Simulation summary

Formula	Space group	System	Method	Remark	Result	lab value
AgIn$_3$P$_2$Se$_2$	P$\bar{4}$m2, no. 115	Pb$_{In}$ defect (next to 4 P), 1 in every 12 substituted	HSE06	-	calculated widest band gap in the vicinity of the Fermi level 0.363 eV; calculated HOMO-LUMO energy gap ΔE$_{HL}$ 0.000 eV	-
Zr$_4$CrZn$_3$	P4/mmm, no. 123	-	PBEsol+DMFT	-	maximum dynamically screened moment of a d shell in the paramagnetic state 0.732 μB; largest instantaneous d-shell moment m$_{inst}$ 2.081 μB; mass enhancement m*/m 1.256	-
NbV$_2$Cr$_{21}$	C2/m, no. 12	-	HSE06	-	atomic volume 11.5 Å³/atom	-
Fr2RbLuF6	Fm-3m	(110) surface, 13.6 Å film	vdW-DF2	-	E$_{vac}$ − E$_{CBM}$ 2.53 eV	-
stannite Cu$_2$HgSnS$_4$	-	-	r²SCAN0	doubtful: the step to a band edge, which was taken from another method's bands, may not hold here	calculated widest band gap in the vicinity of the Fermi level 1.653 eV; calculated HOMO-LUMO energy gap ΔE$_{HL}$ 1.653 eV	band gap = 0.83 eV (powder, UV/Vis/NIR diffuse reflectance)
Mn$_2$IrPtSn$_2$	P$\bar{4}$m2, no. 115	-	PBEsol	-	K$_0$ 123 GPa	-
TiCu$_2$Ni$_3$	Imm2, no. 44	-	PBEsol	-	ΔE$_f$ -0.15 eV atom⁻¹	-
La$_2$MnIr$_3$Si$_4$	C222, no. 21	Al$_{Si}$ defect (site 3 of 3), 1 in every 12 substituted	r2SCAN	-	density of states within about 0.4 eV of the Fermi energy 0.595 states/eV per atom; degree of spin polarisation around E$_F$ -1.66 %; net spin magnetization integrated over the cell 8.987 μB; largest on-site spin moment 3.266 μB	-
Fe$_3$Al$_4$	C2/m, no. 12	Au$_{Fe}$ defect (next to 8 Al and 4 Fe), Au doping level: 5.56%	PBEsol	-	a-axis length 10.05 Å; b-axis length 7.531 Å; c lattice constant 7.678 Å; mean dopant-site bond length (CN = 12) 2.657 Å; relative variation of the volume per atom 1.728 %	-
Mg$_2$AgInS$_4$	Cm, no. 8	-	r²SCAN+D4	-	conduction-band effective mass 0.23 m_e	-
BaMgBiF	P4/nmm, no. 129	-	r2SCAN	-	ΔE$_f$ -2.10 eV atom⁻¹	-
Mg$_2$NiCu	Fm$\bar{3}$m, no. 225	Ir$_{Cu}$ defect, 1 in every 8 substituted	r2SCAN	-	a-axis length 6.126 Å; mean dopant-site bond length (CN = 8) 2.645 Å; relative variation of the volume per atom -0.133 %	-
ScIn4N5	I4/m	-	PBEsol	without LO-TO splitting	top zone-centre optical mode 503 cm-1	-
In$_8$Al	-	(100) thin film, thickness of about 10 Å, with substitution of the outermost In by Pb	HSE06	-	calculated band gap 0.00 eV	-
inverse Heusler Mn$_2$CoAl	F$\bar{4}$3m, no. 216	Hf$_{Al}$ defect, 1 in every 8 substituted	PBEsol	doubtful	a-axis length 5.685 Å; mean dopant-site bond length (CN = 8) 2.506 Å; relative variation of the volume per atom 2.110 %	-
La$_2$Cu$_3$GaGe$_4$	P$\bar{4}$m2, no. 115	Ga$_{Ge}^{0}$ defect (site 3 of 3), 30-atom simulation cell, with respect to the elemental phases	PBEsol	-	defect formation energy 0.05 eV	-